When AuAg (space group P4/mmm) is calculated with PET-OMAD-S (machine-learned potential), the Hill shear modulus is 38.14 GPa, the Young's modulus (Voigt–Reuss–Hill average) is 104.5 GPa, the Hill-averaged Poisson ratio is 0.371, the longitudinal sound velocity vl (polycrystalline) is 3.505 km/s, the transverse elastic wave velocity in the polycrystal is 1.589 km/s and the Debye temperature from elastic constants is 208.4 K.

When cubic aluminum arsenide is calculated with DFT-PBEsol, the Hill shear modulus is 39.70 GPa, the Young's modulus (Voigt–Reuss–Hill average) is 100.6 GPa, the c11 is 107.8 GPa, the c12 is 54.17 GPa and the c44 is 51.67 GPa. As measured, it has a shear modulus of 44 GPa, a Young's modulus of 116 GPa, a C11 of 119.3 GPa (zinc blende, 300 K), a C12 of 57.2 GPa (zinc blende, 300 K) and a C44 of 57 GPa (zincblende, 298 K).

We ran DFT-PBEsol on GaAl₃N₄ (gallium aluminum nitride) (space group No. 115) (+2% [001] uniaxial strain) and found that its Hill shear modulus is 114.8 GPa, its Young's modulus (Voigt–Reuss–Hill average) is 287.4 GPa, its c11 is 392.7 GPa, its c12 is 38.88 GPa and its c13 is 145.1 GPa.

When IrO2 (space group P42/mnm) is calculated with PET-OMAD-S (machine-learned potential), the Hill shear modulus is 100.5 GPa, the Young's modulus (Voigt–Reuss–Hill average) is 270.1 GPa, the c11 is 322.5 GPa, the c12 is 275.3 GPa, the c13 is 202.6 GPa and the c33 is 624.3 GPa.

We ran DFT-PBEsol on MgO (space group Fm-3m) and found that its Hill shear modulus is 127.6 GPa, its Young's modulus (Voigt–Reuss–Hill average) is 302.8 GPa, its c11 is 300.1 GPa, its c12 is 91.68 GPa and its c44 is 146.1 GPa. As measured, it has a shear modulus of 131 GPa (periclase, 298 K, VRH aggregate from single-crystal moduli), a Young's modulus of 303.4 GPa (ceramic), a C11 of 289.2 GPa (rock-salt, single crystal, 293 K), a C12 of 95.36 GPa (single crystal, 298 K) and a C44 of 156 GPa (periclase, single crystal).

When rock-salt lithium chloride (space group No. 225) is calculated with DFT-PBE, the Hill shear modulus is 22.59 GPa, the Young's modulus (Voigt–Reuss–Hill average) is 54.84 GPa, the c11 is 56.78 GPa, the c12 is 19.52 GPa and the c44 is 25.69 GPa. Measurements on it find a shear modulus of 19.23 GPa (rock salt, 295 K, Hill average of single-crystal constants, ultrasonic pulse), a Young's modulus of 47.97 GPa (NaCl structure, polycrystal, 298 K, Voigt-Reuss-Hill average of single-crystal constants, from single-crystal elastic constants), a C11 of 48.99 GPa (NaCl type, single crystal, 299 K, adiabatic), a C12 of 22.23 GPa (NaCl type, single crystal, 299 K, adiabatic) and a C44 of 24.95 GPa (single crystal, 300 K).

We ran PBE+D3(BJ) on brucite (MgH₂O₂) ((0001) biaxial strain, ε = +2%) and found that its Hill shear modulus is 41.28 GPa, its Young's modulus (Voigt–Reuss–Hill average) is 97.29 GPa, its c11 is 148.1 GPa, its c12 is 36.03 GPa and its c13 is 11.80 GPa. Experimentally, unstrained MgH2O2 (P-3m1) has a shear modulus of 35.8 GPa (Brillouin elastic constants). Experimentally, unstrained MgH2O2 (brucite (CdI2-type, trigonal), P-3m1) has a C12 of 44.4 GPa (single crystal, 300 K, Brillouin spectroscopy). Experimentally, unstrained MgH2O2 (brucite, trigonal, P-3m1) has a C11 of 156.7 GPa (single crystal, 300 K, Brillouin scattering) and a C13 of 12 GPa (single crystal, 300 K, Brillouin scattering).

When GaBP₂ (space group No. 115) ((001) biaxial strain, ε = +3%) is calculated with DFT-PBEsol, the Hill shear modulus is 78.47 GPa, the Young's modulus (Voigt–Reuss–Hill average) is 186.5 GPa, the c11 is 196.8 GPa, the c12 is 28.84 GPa and the c13 is 64.32 GPa.